Simulation summary

r2SCAN0 gives AuLa (No. 62) a formation energy of -0.92 eV atom⁻¹. DFT (r2SCAN) gives lithium metasilicate (No. 36) a formation energy of -2.73 eV atom⁻¹. In experiments on it, the formation enthalpy is -1648.1 kJ/mol (298 K). DFT (PBE) gives rutile FeF2 (P42/mnm) a formation energy of -1.90 eV atom⁻¹. In experiments on it, the formation enthalpy is -168 kcal/mol (rutile). DFT (LDA) predicts that Nb2CAs MAX phase (P63/mmc) has a formation energy of -0.75 eV atom⁻¹. rev-vdW-DF2 gives polydymite (trinickel tetrasulfide) a formation energy of -0.46 eV atom⁻¹. When Ni3S4 (Fd-3m) is measured, the formation enthalpy is -301.2 kJ/mol, or -0.446 eV/atom (298 K). vdW-DF3-opt2 gives GdAlO3 perovskite (Pnma) a formation energy of -3.54 eV atom⁻¹. As measured, it has a formation enthalpy of -1785 kJ/mol (perovskite, 298 K). MACE-MPA-0 (a learned potential that was trained on PBE), at its own relaxed structure and not DFT's predicts that α-magnesium hydride has a formation energy of -0.17 eV atom⁻¹. Experiment gives it a formation enthalpy of -74.48 kJ/mol. MS2 gives CdI2-type MgI2 (P-3m1) a formation energy of -1.12 eV atom⁻¹. Measurements on it find a formation enthalpy of -86 kcal/mol (298 K). B3LYP gives epsilon-iron monosilicide (No. 198) a formation energy of 0.07 eV atom⁻¹. As measured, it has a formation enthalpy of -78.5 kJ/mol (at 298 K, by metal solution calorimetry). DFT (r2SCAN) predicts that C40 chromium disilicide (No. 180) has a formation energy of -0.25 eV atom⁻¹. As measured, it has a formation enthalpy of -23.1 kcal/mol (298 K). optB88-vdW gives AsRb3S11Ta2 (No. 9) a formation energy of -0.95 eV atom⁻¹. r2SCAN, corrected for spin-orbit coupling gives gold(I) iodide (No. 138) a formation energy of -0.05 eV atom⁻¹. Experimentally, it has a formation enthalpy of 0 eV/atom (powder, 298.15 K, evaluated thermochemical table).